First-principles data

Compound; Space group; System; lab value; Method; Remark; E_form [eV/atom]
rhombohedral LaCr4Se8; #166; spin-polarized, FM; -; PBEsol; -; -0.72
monoclinic Y3Sc3AsSe5; #8; -; -; PBEsol; -; -1.74
tetragonal Ni5Pt3; #119; -; -; r2SCAN; -; -0.10
K2TaCl6; Fm-3m; -; formation enthalpy -1684 kJ/mol (powder, 298.15 K, National Bureau of Standards evaluation of thermochemical measurements); SCAN; doubtful: it includes the strain energy of another functional's geometry; -1.83
tetragonal MgPtAu6; #139; -; -; r2SCAN; -; -0.25
monoclinic BiSbSe3; #12; -; -; MACE-MPA-0 (machine-learned potential); doubtful: it includes the strain energy of another functional's geometry; -0.28
LaRuIrAsP; C2221; -; -; LDA; doubtful: it includes the strain energy of another functional's geometry; -0.90
FrCsPtH2; P4/mmm; -; -; HSE06; -; -0.33
La2InTe; Imma; -; -; MACE-MPA-0 (machine-learned potential); -; -0.97
hexagonal HfCuSi; #194; -; -; SevenNet-0 (machine-learned potential); -; -0.57
tetragonal Sr2Ca2Sb2S; #139; -; -; MS1; -; -1.39
rhombohedral TlScF6; #148; -; -; HSE06; -; -3.02
hexagonal VPtSe2Te2; #187; -; -; rev-vdW-DF2; -; -0.13
CdZn3S3Se; Amm2; -; -; PBEsol; -; -0.69
rhombohedral BaSrPCl; #160; -; -; PBEsol; -; -1.70
monoclinic ordered Mn8Sn0.5Ge0.5; #12; -; -; r²SCAN+rVV10; doubtful: it includes the strain energy of another functional's geometry; 0.44
rhombohedral Sn3Ge4S3Se4; #160; -; -; PET-OMat-S (machine-learned potential); -; -0.30
W2Ni2AgAu; Imma; -; -; r2SCAN; -; 0.09
Y4AuZn; P4/mmm; -; -; r2SCAN; -; -0.43
trigonal Sr3Li2Zn2Sb4; #164; -; -; SOGGA; -; -0.69
triclinic C16H10CdN4O2; #2; -; -; HSE06+D3(BJ); -; -0.09
cubic Li3Ge; #225; -; -; r²SCAN+rVV10; doubtful: it includes the strain energy of another functional's geometry; -0.37
rhombohedral Co4FeVS8; #160; -; -; PBEsol; -; -0.61
tetragonal ordered SnS0.4Se0.2Te0.4; #107; -; -; PBEsol; -; -0.33